crystal; symmetry; method; result; measured
Li2PtH4; I4/mmm, No. 139; HSE06; "computed min. direct gap 3.30 eV; computed E_g (with SOC) 2.82 eV; computed direct gap E_g,dir with spin-orbit coupling included 3.06 eV"; -
K2AuO2; I4/mmm, No. 139; HSE06; "computed min. direct gap 1.73 eV; computed E_g (with SOC) 1.47 eV"; -
NaTlS3; Cm, No. 8; HSE06; "computed min. direct gap 2.12 eV; computed E_g (with SOC) 1.72 eV; computed direct gap E_g,dir with spin-orbit coupling included 1.85 eV"; -
InTe; C2/m, No. 12; HSE06; "computed min. direct gap 0.90 eV; computed E_g (with SOC) 0.60 eV; computed direct gap E_g,dir with spin-orbit coupling included 0.89 eV"; InTe (tetragonal TlSe-type, I4/mcm): band gap = 0.4 eV (77 K, scanning tunnelling spectroscopy)